Calculated properties

At the r2SCAN level, the (001) face of copper magnesium gallium sulfide CuMg2GaS4 [I-42m] (half a layer of CuGa termination above 2 S) shows a surface energy γ̄ (mean of top and bottom surfaces) of 0.99 J m-2, an energy of the lowest unoccupied surface state below the CBM of 0.55 eV and a mean direction-averaged surface stress (tensile positive) of -0.1 N/m.
According to r²SCAN+rVV10 with HSE06 band edges, an As dopant on a Se site (AsSe) in BiSiSe3 [R-3] (under the most favorable growth conditions for the defect) has a formation energy ΔE_f with the Fermi level at the center of the bandgap of 0.15 eV.
According to r2SCAN, Cs diffusion via vacancies in CsCl-type CsBr (q = -1) (remark: not checked against measurements) has an E_m (shortest jump, 4.33 Å) of 0.41 eV.
At the HSE06 level, the (100) face of tantalum vanadium oxide TaVO5 [P4/n] (O termination above O and TaVO, from the bulk band edges) shows an ionisation energy of 8.8 eV.
At the HSE06 level, the C26H22Bi2Br6S4 (010) surface [P-1] (Br (out of C2Br) termination above 2 Br, H, H, C, Bi, Bi, H, H and CHS, from the bulk band edges) shows an ionisation energy of 6.0 eV.
According to HSE06, the Be–Mg complex (BeB–MgB) in cubic BN (remark: shallow levels aren't counted) has a max. stable charge state of 0 e and a lowest stable charge state of -2 e.
At the r2SCAN level, the Hf–vacancy complex (HfIn–VO) in bixbyite In2O3 [Ia-3] shows a lowest obtained energy ΔE_min at 4.78 Å defect spacing and charge +3, measured from the closest-pair configuration of -0.43 eV and a lowest obtained energy ΔE_min at 4.98 Å defect spacing and charge +3, measured from the closest-pair configuration of -0.40 eV.
According to r2SCAN, the (11-21) surface of ZrNiGa [P-62m] (ending in 2 Ni over 2 Zr) has a work function φ of 4.0 eV.
At the r²SCAN+U level, the double perovskite MnNiBi2O6 (001) surface [P21/c] (BiO termination above O, from the bulk band edges) shows an E_vac − E_CBM of 4.0 eV.
According to r2SCAN, the (001) surface of Sr2MgMoO6 [I4/m] (ending in MgMoO4 over Sr2O2 and, on the other side, ending in Sr2O2 over MgMoO4) has a surface energy γ̄ (mean of top and bottom surfaces) of 1.24 J m-2, a filled surface-state position with respect to the VB maximum of 0.77 eV and a mean direction-averaged surface stress (tensile positive) of 1.8 N/m.
Experimentally, Al5Y3O12 (Ia-3d) has a formation enthalpy of -7177 kJ/mol (298 K, calorimetry). At the r2SCAN level, Al5Y3O12 garnet shows a formation energy from the elements of -3.6 eV/atom.
At the r2SCAN level, a random mixed crystal of Cr0.75Mn0.25B4 [Pnnm] shows a formation energy from the elements of -0.3 eV/atom.
At the r²SCAN+rVV10 level, the (101) surface of Nd2Te3 [Pnma] (ending in Te over Te and NdTe) (remark: 4f levels left out) shows a scalar surface stress ½ Tr f (positive if tensile) of 0.9 N/m.
At the r²SCAN+rVV10 level, CsF·2H2O [Pmc21] shows an energy above the convex hull of 7 meV per atom, a cohesive energy E_c of 3.63 eV/atom and a mass density of 2.89 g/cm3.
At the r2SCAN level, the Sc6As5Te (131) surface [C2/m] (Sc termination above Sc4As5Te) shows a work function φ of 3.9 eV.
According to r²SCAN+U, the (0001) surface of TbCrTeO6 [P-31c] (ending in half a plane of Tb over 3 O) has a surface energy of 1.5 J m-2.
According to r²SCAN+rVV10 with HSE06 band edges, a P monovacancy (VP) in strontium scandium phosphide Sr3ScP3 [P21/c] (4e (0.38, 0.08, 0.66)) has an unpaired-electron count n_unp at a net charge of +3 of 0.00, an unpaired-electron count n_unp at a net charge of +2 of 1, an unpaired-electron count n_unp at a net charge of +1 of 0.00 and an unpaired-electron count n_unp at a net charge of 0 of 1.
According to HSE06, a native S interstitial (S_i) in stibnite-type Bi2S3 has a transition level ε(2+/4+) measured from the VBM of 0.70 eV, a transition level ε(2+/4+) measured down from the CBM of 1.29 eV, a transition level ε(0/2+) measured from the VBM of 0.88 eV, a transition level ε(0/2+) measured down from the CBM of 1.11 eV, a transition level ε(2-/0) measured from the VBM of 1.75 eV and a transition level ε(2-/0) measured down from the CBM of 0.23 eV.
According to HSE06, the (111) surface of spinel ZnGa2O4 [Fd-3m] (ending in half a plane of Ga over Zn, from the bulk band edges) has an ionisation energy of 6.0 eV.
At the r2SCAN level, the LaCa2SbO6 (010) surface [P21/c] (O termination above O and O) shows a Δz of surface O (positive away from the slab center) of -0.54 angstrom.
At the HSE06 level, the ordered Ba0.25Sr0.25Ca0.5S (001) surface [Imma] (BaCaS2 termination above S, from the bulk band edges) shows an E_vac − E_CBM of 1.7 eV.
According to r2SCAN, the C–Ga complex (C_O–Ga_i) in monoclinic Ga2O3 has a transition level ε(+/3+) measured from the VBM of 1.05 eV.
According to r²SCAN+rVV10 with HSE06 band edges, a P dopant on a C site (PC) in C22H14 [P21] (2a position with (x, y, z) = (0.4, 0.46, 0.58)) has a transition level ε(0/+) measured from the VBM of 0.59 eV, a transition level ε(0/+) measured down from the CBM of 2.38 eV, a transition level ε(-/0) measured from the VBM of 2.46 eV and a transition level ε(-/0) measured down from the CBM of 0.50 eV.
According to r²SCAN with HSE06 band edges, a Ni dopant on a Be site (NiBe) in BeAg2SiSe4 [I-4] (under the most favorable growth conditions for the defect) has a formation energy E_f of the defect with charge +1 for a Fermi level at the top of the valence band of -0.12 eV, a formation energy E_f of the defect with charge 0 for a Fermi level at the top of the valence band of 0.27 eV, a formation energy E_f of the defect with charge -1 for a Fermi level at the top of the valence band of 1.95 eV and a formation energy E_f of the defect with charge -2 for a Fermi level at the top of the valence band of 4.66 eV.